Calculated properties

monoclinic Li2GeO3 (space group P21/c, No. 14) by DFT-r2SCAN -> calculated minimum direct band gap 4.40 eV; vs experiment: Li2GeO3 (Cmc21): optical gap 6.0 eV
tetragonal Rb3Pd4F12 (space group P4/mmm, No. 123) by DFT-HSE06 -> calculated minimum direct band gap 1.58 eV
rhombohedral Sr2CuO2I (space group R-3m, No. 166) by DFT-HSE06 -> calculated minimum direct band gap 4.10 eV
rhombohedral Rb3Ag3As2 (space group R-3m, No. 166) by DFT-HSE06 -> calculated minimum direct band gap 2.00 eV
orthorhombic Cs2PbO3 (space group Cmcm, No. 63) by DFT-HSE06 -> calculated minimum direct band gap 2.90 eV
double perovskite Pr2NiMnO6 by r2SCAN+U (remark: 4f levels left out) -> calculated minimum direct band gap 2.38 eV
hexagonal BaZrSi3O9 (space group P-6c2, No. 188) by DFT-HSE06 -> calculated minimum direct band gap 6.58 eV
rhombohedral Ba2Ca2As2Te (space group R-3m, No. 166) by r2SCAN+rVV10 -> calculated minimum direct band gap 1.84 eV
monoclinic (NS2F2)(AsF6) (space group P21/m, No. 11) by r2SCAN+D4 -> calculated minimum direct band gap 2.85 eV
orthorhombic Cs3(OH)3·2H2O (space group Imm2, No. 44) by DFT-HSE06 -> calculated minimum direct band gap 5.46 eV
monoclinic Ra2TiReO6 (space group C2, No. 5) by r2SCAN+U -> calculated minimum direct band gap 0.75 eV
orthorhombic TlHg2ScF6 (space group Pmmm, No. 47) by DFT-HSE06 -> calculated minimum direct band gap 3.23 eV
orthorhombic Rb2AuICl3 (space group Cmmm, No. 65) by DFT-HSE06 -> calculated minimum direct band gap 0.92 eV
rock-salt EuS by HSE06+D3 -> calculated minimum direct band gap 0.66 eV, crystal density 6.08 g/cm3; vs experiment: density 5.75 g/cm³ (cubic)
monoclinic ZrTi2S6 (space group P21/m, No. 11) by DFT-HSE06 -> calculated minimum direct band gap 1.13 eV
monoclinic K5Ni2O6 (space group Cm, No. 8) by DFT-r2SCAN -> calculated minimum direct band gap 0.35 eV